Calculated properties

crystal, space group, case, measured, method, theoretical smallest direct gap [eV]
ordered Ga₀.₅Al₀.₅N, "R3m, No. 160", uniaxial [11̄00] strain of +1%, -, DFT (PBE), 2.438
barium indium niobate, "Fm3̄m, No. 225", -, -, HSEsol, 5.131
zinc blende boron arsenide, -, (001) plane strained biaxially by -1.5%, "unstrained BAs (F-43m): smallest direct gap 4.12 eV (298 K, ellipsometry)", r2SCAN meta-GGA, 3.350
potassium chloride, -, under 2 GPa, "KCl (Fm-3m) at ambient pressure: band gap 8.7 eV (single crystal, direct)", r2SCAN+D3(BJ), 6.248
NaCl-type strontium telluride, -, uniaxial [001] strain of -2%, unstrained SrTe (Fm-3m): smallest direct gap 3.6 eV (optical spectroscopy), GW (G0W0@PBE), 3.430
B1 In1 P1 Sb1, "P3m1, No. 156", -, -, HSE06@PBE, 1.168
vacancy-ordered double perovskite rubidium hexabromostannate, -, -, -, HSE06@PBE, 2.301
cadmium metaarsenate, "P3̄1m, No. 162", uniaxial [0001] strain of +1.5%, -, DFT-LDA, 2.363
In1 N3 Sc1 Y1, "P3m1, No. 156", -, -, PBE+SOC, 2.023
zinc blende Si₀.₅Ge₀.₅, "F4̄3m, No. 216", under 2 GPa, -, optB86b-vdW, 1.744
frankdicksonite (barium fluoride), -, -, smallest direct gap 11.0 eV (far-UV reflectance), GLLB-SC, 12.81
B3 zinc oxide, -, "+2.4% biaxial strain in (001), no Poisson relaxation", "unstrained ZnO (zinc blende, F-43m): band gap 3.27 eV", HSE06@PBE, 2.290